Compound, Symmetry, Case, Functional, Result, experiment
rhombohedral BiC₂V, #160, -, PBE+D3(BJ), a 3.350 angstrom; c-axis length 20.34 angstrom; mass per unit volume 7.154 g cm⁻³; mean NN distance 2.016 angstrom, -
rhombohedral CN₄Zr₅, #166, -, PBE, DOS within ~0.2 eV of EF 0.322 states/eV per atom, -
orthorhombic PdPtS₂, #25, -, MACE-MPA-0 (machine-learned potential), volume 19 Å³/atom, -
β-Si3N4, P63/m, +2.25% uniaxial strain along [0001], WC, volume 11 Å³/atom, "unstrained Si3N4 (P63/m): volume 10.39 Å³/atom (200 K, diffraction)"
B1 BaSe, -, +1.2% uniaxial strain parallel to [111], GW (G0W0 from PBE), "theoretical direct gap Eg,dir 3.303 eV", "unstrained BaSe (NaCl structure, Fm-3m): smallest direct gap 3.66 eV (2 K, at X)"
TiSi2O6, C222, -, PBEsol, mass per unit volume 2.362 g cm⁻³; mean NN distance 1.639 angstrom; a 5.142 angstrom; lattice parameter b 9.411 angstrom; c-axis length 5.811 angstrom; Ti-site bond length averaged over the 4 nearest neighbours 1.797 angstrom, -
trigonal CdSe₃Zn₂, #156, "P3m1 ordering, 17% unlike pairs", r2SCAN, mass per unit volume 5.380 g cm⁻³; mean NN distance 2.495 angstrom; a 4.096 angstrom; c-axis length 20.40 angstrom, -
monoclinic In₆Se₇, #11, -2% uniaxial strain parallel to [100], PBE, longest In–neighbour distance in the first coordination sphere 3.591 angstrom; mean ε_trans 0.675 %, -
NaLuS2, R-3m, -, revPBE, volume 23 Å³/atom, "volume 21.49 Å³/atom (293 K, diffraction)"
NiAs-type CrSb, -, -, r2SCAN, volume 21 Å³/atom, volume 19.88 Å³/atom (diffraction)
tetragonal H₆HgPb₂, #139, -, PBEsol, Fermi-level density of states 0.206 states/eV per atom, -
cubic BaO₃Zr, -, +1% (111) biaxial strain, PBE, strain energy per atom 2.419 meV atom⁻¹; avg. in-plane stress (+ = tension) 2.804 GPa, -